Calculated properties

compound  symmetry  case  functional  result  observed
Fe3 Pd1  P-6m2  -  EAM (force field)  average volume per atom 13 Å3/atom  Fe3 Pd1 (Pm-3m): volume = 13.91 Å³/atom (diffraction)
Br1 O1 V1  -  2D sheet, biaxial strain ε_∥ = -0.75%  r²SCAN  mean NN distance 2.148 Å; thickness t measured between outermost atomic centres 5.546 Å; shortest V–neighbor distance in the first coordination shell 1.962 Å; longest V–neighbour distance in the first coordination sphere 2.103 Å  -
Mo1 Se1 Te3 V1  P3m1  -  rev-vdW-DF2  magnetic moment per atom 0.1 μB per atom  -
Cl6 Cs1 Rb1 Sr2  Amm2  +0.5% equibiaxial strain in (001)  GGA-PBE  calculated band-gap energy 5.2 eV  -
HgCd3S3Se  P3m1  on the lattice of HgZn3S3Se  GGA-PBEsol  calculated band-gap energy 0.6 eV  -
S5 Ta1 V1  I4mm  external pressure of 1 GPa  MACE-MPA-0 (machine-learned potential)  average volume per atom 32 Å3/atom  -
Cd4 S1 Se3  P-43m  -  rSCAN  calculated band-gap energy 1.1 eV  -
Sc2AsPO8  I-4m2  -0.75% biaxial strain in the (001) plane  r²SCAN  lattice constant a 6.629 Å; c 5.997 Å; D_calc 4.081 g cm⁻³; mean NN distance 1.700 Å; shortest Sc–neighbor distance in the first coordination shell 2.095 Å; longest Sc–neighbour distance in the first coordination sphere 2.343 Å  -
O3 Si1 Zn1  Imm2  -1.2% equibiaxial strain in (100)  GGA-PBEsol  average volume per atom 9 Å3/atom  unstrained O3 Si1 Zn1 (C2/c): volume = 11.05 Å³/atom (diffraction)
Ge3 Si1  P3m1  -  GGA-PBEsol  E_form 0.0 eV per atom  -
Al1 N6 Sc5  C2/m  -0.5% uniaxial deformation along [100]  SevenNet-0+D3(BJ) (machine-learned potential)  average volume per atom 11 Å3/atom  -
Hf2SnGeO8  Cmm2  -  MACE-MPA-0 (machine-learned potential)  compression modulus 191 GPa  -
Al4 Ti1  R-3m  same cell size and shape as CoAl4  LAK  calculated band-gap energy 0.0 eV  -
Pb2ZrHfO6  Fm-3m  -  PBE+rVV10L  calculated band-gap energy 2.4 eV  -
Ge3 N8 Si2 Sn1  Pm  sheared by +4.5% between the [001] and [010] axes  GGA-PBE  average electron effective mass 0.32 mₑ  -
Ge4 La1 Pt4 Y1  P4mm  -  r²SCAN  N(E_F) 0.510 states/eV per atom  -